DFT results

- CoFeIn2Th4As2O10 in P-4m2: r²SCAN theoretical bandgap energy 0.26 eV
- chalcopyrite BeGeAs₂: HSE theoretical bandgap energy 1.28 eV
- scheelite-type BaMoO₄ in I4₁/a, tetragonal: HSE theoretical bandgap energy 5.59 eV [observed: band gap 4.43 eV (Urbach fit of absorption edge)]
- CuHfO₃ in P2₁, monoclinic: r²SCAN theoretical bandgap energy 0.70 eV
- Li2SrCr2Se5 in P3m1: r²SCAN theoretical bandgap energy 0.32 eV
- Ru₂SiO₇ in C2/c, monoclinic: r2SCAN+rVV10 theoretical bandgap energy 0.36 eV
- Mn₄CoAu in P4₂/mmc, tetragonal: r²SCAN theoretical bandgap energy 0.00 eV
- Ca₄O₃ in P3̄m1, trigonal: r²SCAN theoretical bandgap energy 0.00 eV